Task: estimate the DFT-PBEsol result for Al₂CuAsS₂ in No. 119 (on the lattice of CuAl2AsSe2) (remark: without LO-TO splitting).
Answer: highest zone-center phonon 404 cm⁻¹

Q: What does DFT-r2SCAN give for WGe₅C₆ in No. 21 (at 3 GPa) (remark: without LO-TO splitting)?
A: The highest zone-center phonon is 782 cm⁻¹.

Task: estimate the DFT-r2SCAN result for GaBaSiF in No. 129 (remark: without LO-TO splitting).
Answer: highest zone-center phonon 307 cm⁻¹

Task: estimate the DFT-r2SCAN result for Cu₃AgIr in No. 8 (+2.4% biaxial strain in the (001) plane) (remark: without LO-TO splitting).
Answer: highest zone-center phonon 244 cm⁻¹

Q: What does PET-MAD-S 1.6 (machine-learned potential) give for HgCd₅SSe₅ in No. 146 (remark: without LO-TO splitting)?
A: The highest zone-center phonon is 256 cm⁻¹.

Task: estimate the DFT-HSE06 result for SnCo₂LaSi in No. 107 (remark: without LO-TO splitting).
Answer: highest zone-center phonon 384 cm⁻¹

Q: What does DFT-r2SCAN give for AgCo₃Ca₂ in No. 166 (remark: without LO-TO splitting)?
A: The highest zone-center phonon is 231 cm⁻¹.

Task: estimate the PET-MAD-S 1.6 (machine-learned potential) result for SnCGeSi5 in Pmm2 (+2.25% shear strain between [001] and [010]) (remark: without LO-TO splitting).
Answer: highest zone-center phonon 668 cm⁻¹

As measured, BiVO4 (I41/amd) has a highest zone-centre phonon of 858 cm⁻¹ (Raman).
Q: What does DFT-PBEsol give for tetragonal zircon BiVO4 in I41/amd (remark: without LO-TO splitting)?
A: The highest zone-center phonon is 861 cm⁻¹.

Q: What does DFT-PBEsol give for ZnK₃F₆ in No. 2 (+3% biaxial strain in the (001) plane) (remark: without LO-TO splitting)?
A: The highest zone-center phonon is 437 cm⁻¹.

Q: What does DFT-r2SCAN give for BaO₃ in No. 41 (at 10 GPa) (remark: without LO-TO splitting)?
A: The highest zone-center phonon is 958 cm⁻¹.

Q: What does DFT-r2SCAN give for TiMg in P4/nmm (remark: without LO-TO splitting)?
A: The highest zone-center phonon is 284 cm⁻¹.

Task: estimate the DFT-r2SCAN result for BaAuNaSe₂ in No. 13 (on the lattice of NaAuPbSe2) (remark: without LO-TO splitting).
Answer: highest zone-center phonon 245 cm⁻¹

Q: What does PBEsol+U give for cubic perovskite MoBaO₃ in No. 221 (+2.4% biaxial strain in the (001) plane) (remark: without LO-TO splitting)?
A: The highest zone-center phonon is 597 cm⁻¹.

Task: estimate the MACE-MPA-0 (machine-learned potential) result for HgAg₂GeTe₄ in No. 82 (remark: without LO-TO splitting).
Answer: highest zone-center phonon 173 cm⁻¹

Task: estimate the DFT-r2SCAN result for Cd4Co in I4/m (remark: without LO-TO splitting).
Answer: highest zone-center phonon 201 cm⁻¹

Q: What does PET-OMAD-S (machine-learned potential) give for CrVNb₄C₂N₄ in No. 8 (remark: without LO-TO splitting)?
A: The highest zone-center phonon is 683 cm⁻¹.

Task: estimate the DFT (LDA) result for Cu₂ScCaGe₂ in No. 164 (remark: without LO-TO splitting).
Answer: highest zone-center phonon 257 cm⁻¹

Task: estimate the DFT-PBEsol result for Al₄AgZnAu₄Sr₂ in No. 12 (at 0.5 GPa) (remark: without LO-TO splitting).
Answer: highest zone-center phonon 306 cm⁻¹

Q: What does DFT-HSE06 give for AlGa₅As₄Sb₂ in No. 25 (remark: without LO-TO splitting)?
A: The highest zone-center phonon is 352 cm⁻¹.

Task: estimate the DFT-PBEsol result for SrPtWO6 in P312 (on the lattice of BaPtWO6) (remark: without LO-TO splitting).
Answer: highest zone-center phonon 722 cm⁻¹

Task: estimate the DFT-PBEsol result for AcSBr in No. 129 (+2.4% uniaxial strain along [001]) (remark: without LO-TO splitting).
Answer: highest zone-center phonon 253 cm⁻¹

Task: estimate the DFT-PBEsol result for RhPdCaP₂ in No. 119 (remark: without LO-TO splitting).
Answer: highest zone-center phonon 445 cm⁻¹

Task: estimate the optPBE-vdW result for BiScSr₂O₆ in No. 148 (remark: without LO-TO splitting).
Answer: highest zone-center phonon 663 cm⁻¹

Task: estimate the DFT-PBEsol result for AlYLa₂O₆ in No. 148 (remark: without LO-TO splitting).
Answer: highest zone-center phonon 680 cm⁻¹

Q: What does DFT-PBEsol give for Al₃CuFe₂ in No. 123 (-0.75% uniaxial strain along [110]) (remark: without LO-TO splitting)?
A: The highest zone-center phonon is 376 cm⁻¹.

Task: estimate the r2SCAN+D3(BJ) result for SeTe₂ in No. 1 (+1% biaxial strain in the (001) plane) (remark: without LO-TO splitting).
Answer: highest zone-center phonon 177 cm⁻¹

Task: estimate the DFT-PBEsol result for RuV₅ in No. 65 (remark: without LO-TO splitting).
Answer: highest zone-center phonon 310 cm⁻¹

Task: estimate the DFT-PBEsol result for Pb₂Cu₂ScCa in No. 164 (remark: without LO-TO splitting).
Answer: highest zone-center phonon 214 cm⁻¹

Q: What does DFT-PBEsol give for CoMn in No. 51 (at 2 GPa) (remark: without LO-TO splitting)?
A: The highest zone-center phonon is 327 cm⁻¹.

Q: What does DFT-r2SCAN give for GaCoHfMg in No. 216 (remark: doubtful: a missing or small moment may come from starting with too little spin, or none; without LO-TO splitting)?
A: The highest zone-center phonon is 293 cm⁻¹.

Task: estimate the SevenNet-0 (machine-learned potential) result for BaSrCa2Sb2O in I4mm (remark: without LO-TO splitting).
Answer: highest zone-center phonon 233 cm⁻¹